Computed values

## ZrPdSi (P-6m2)
GGA-PBEsol results
cell volume per atom: 16 Å³ per atom

## monoclinic ordered In$_{0.5}$Al$_{0.5}$BN$_2$ (Pm)
HSE results
calculated E$_g$: 3.5 eV

## α-nitrogen (N)
HSE06+D3 results
remark: doubtful: two programs disagree under rev-vdW-DF2
calculated E$_g$: 9.6 eV
experiment: N2 (Pa-3): optical gap 8.5 eV (film, 6 K, VUV absorption)

## rhombohedral NbTiCN (R3m)
PET-OMat-S (machine-learned potential) results
enthalpy of formation: -1.1 eV atom⁻¹

## tetragonal K$_2$MnI$_5$Br (I4mm)
r²SCAN results
net magnetic moment μ: 0.3 Bohr magnetons per atom

## triclinic PbWS$_4$ (P1)
r2SCAN+rVV10 results
cell volume per atom: 22 Å³ per atom

## rhombohedral Ga$_3$B$_2$As$_4$Sb (R3m)
GGA-PBEsol results
lowest zone-centre optic mode frequency (negative when imaginary): 45.86 cm-1

## cubic ordered Mg$_{0.5}$Zn$_{0.5}$In$_2$O$_4$ (F$\bar{4}$3m)
r²SCAN results
enthalpy of formation: -1.9 eV atom⁻¹

## BiSb3S4Te2 (Cm)
PET-OMAD-S+D3(BJ) (machine-learned potential) results
G$_H$: 21.93 GPa
E$_{VRH}$: 56.88 GPa
max. Γ phonon freq. (computed cell): 245.8 cm-1
isotropic Poisson ratio (VRH): 0.297

## rhombohedral CdPbBr$_6$ (R$\bar{3}$)
SevenNet-l3i5 (machine-learned potential) results
single-crystal elastic constant C44: 8.66 GPa
isotropic Poisson ratio (VRH): 0.312
speed of sound (longitudinal, polycrystalline): 1.944 km/s
v$_t$ (polycrystal): 1.017 km/s
elastic Debye temperature θ$_D$: 106.4 K

## cubic CaF$_2$ (Fm$\bar{3}$m), +1% (110) biaxial strain
GGA-PBEsol results
cell volume per atom: 13 Å³ per atom
experiment: unstrained CaF2 (Fm-3m): volume 13.59 Å³/atom (diffraction)

## Sr2Lu2Cu2Se3S3 (Cm)
HSE results
mean Se NN distance: 2.462 Å
mean S NN distance: 2.345 Å

## YRuSi (P4/nmm)
BEEF-vdW results
cell volume per atom: 19 Å³ per atom

## tetragonal MgB$_2$GeN$_4$ (I$\bar{4}$2m), -2.4% uniaxial deformation along [100]
r²SCAN results
calculated min. direct gap: 3.710 eV

## trigonal Zn$_2$Hg$_4$Se$_5$Te (P3m1), +3% (10$\bar{1}$0) biaxial strain
PET-MAD-S 1.6 (machine-learned potential) results
cell volume per atom: 29 Å³ per atom

## Sn2PdTeS4Se (P1)
rVV10 results
lowest zone-centre optic mode frequency (negative when imaginary): 57.84 cm-1